First-principles data

YSc2Ge4 in Immm
functional: r2SCAN
lattice constant a: 3.880 Å
lattice constant b: 4.071 Å
lattice constant c: 17.69 Å
density: 5.577 g/cm³
mean distance to the nearest neighbour: 2.656 Å

In2NSb in P3m1
functional: r2SCAN
lattice constant a: 3.496 Å
lattice constant c: 17.01 Å
density: 6.740 g/cm³
mean distance to the nearest neighbour: 2.492 Å

AuAg2Te2 in C2/m, -2.4% biaxial strain in the (010) plane
functional: PBEsol
lattice constant a: 11.39 Å
lattice constant b: 5.054 Å
lattice constant c: 8.968 Å
density: 9.870 g/cm³
mean distance to the nearest neighbour: 2.733 Å
shortest distance from Au to its first shell of neighbours: 2.679 Å

C6H4BrNO in P2_1, P = 1 GPa
functional: r²SCAN+D3(BJ)
remark: doubtful: this method may have relaxed the cell to another structure than the given one
lattice constant a: 7.303 Å
lattice constant c: 11.08 Å
lab value: C6H4BrNO (P21): a = 6.436, b = 3.837, c = 12.878 Å (single crystal, 100 K, single-crystal diffraction, on the paper's own axes)

HfSi4C4Sn in Cm, (001) in-plane biaxial strain of +3%
functional: r2SCAN
lattice constant a: 10.56 Å
lattice constant b: 3.252 Å
lattice constant c: 8.398 Å
density: 5.267 g/cm³
mean distance to the nearest neighbour: 1.957 Å
shortest distance from Si to its first shell of neighbours: 1.867 Å

PtPd2Au in P4/mmm, (001) in-plane biaxial strain of +1%
functional: r2SCAN
lattice constant a: 2.838 Å
lattice constant c: 7.780 Å
density: 16.03 g/cm³
mean distance to the nearest neighbour: 2.776 Å
shortest distance from Pd to its first shell of neighbours: 2.758 Å
longest distance from Pd to its first shell of neighbours: 2.838 Å

HI3 in P2_1/m, P = 1.5 GPa
functional: HSE06+D3
lattice constant a: 5.667 Å
lattice constant b: 4.253 Å
lattice constant c: 11.56 Å
density: 4.670 g/cm³
mean distance to the nearest neighbour: 2.143 Å
shortest distance from I to its first shell of neighbours: 1.621 Å

Hf2IrSi2 in P4/mbm
functional: r2SCAN
lattice constant a: 6.224 Å
lattice constant c: 4.159 Å
density: 12.48 g/cm³
mean distance to the nearest neighbour: 2.515 Å
shortest distance from Hf to its first shell of neighbours: 2.705 Å
longest distance from Hf to its first shell of neighbours: 3.272 Å